{"compound": "tetragonal KSc2Ta7C9", "space_group": "P4/mmm", "method": "DFT (r2SCAN)", "remark": "the magnetic order is undecided", "magnetic moment [μB/atom]": 0.03}
{"compound": "orthorhombic Ta4WC4", "space_group": "Pnma", "method": "DFT (r2SCAN)", "magnetic moment [μB/atom]": 0.00}
{"compound": "tetragonal BiOS", "space_group": "I4/mmm", "system": "neutral Bi vacancy (V_Bi), Bi-rich conditions", "method": "r2SCAN+rVV10", "formation energy [eV]": 3.45}
{"compound": "MgAlF5", "space_group": "C2/c", "system": "(100) surface", "method": "DFT (r2SCAN)", "adsorption energy of CO by the try's functional [eV]": -0.34}
{"compound": "orthorhombic Sr2ScO2(BO3)", "space_group": "Ima2", "system": "(010) face", "method": "DFT (r2SCAN)", "surface energy [J/m2]": 1.24}
{"compound": "ilmenite-type lithium metaarsenate", "method": "r2SCAN+rVV10", "volume [Å³/atom]": 9.4, "measured": "volume = 9.48 Å³/atom (diffraction)"}
{"compound": "tetragonal BaSrBe4N4", "space_group": "I4/mcm", "method": "hybrid DFT (HSE06)", "calculated least direct gap [eV]": 2.18, "calculated band gap with spin-orbit coupling [eV]": 2.16}
{"compound": "Cs8Na4La4H8OF14", "space_group": "Pmm2", "system": "(001) surface", "method": "DFT (r2SCAN)", "surface energy [J/m2]": 0.27}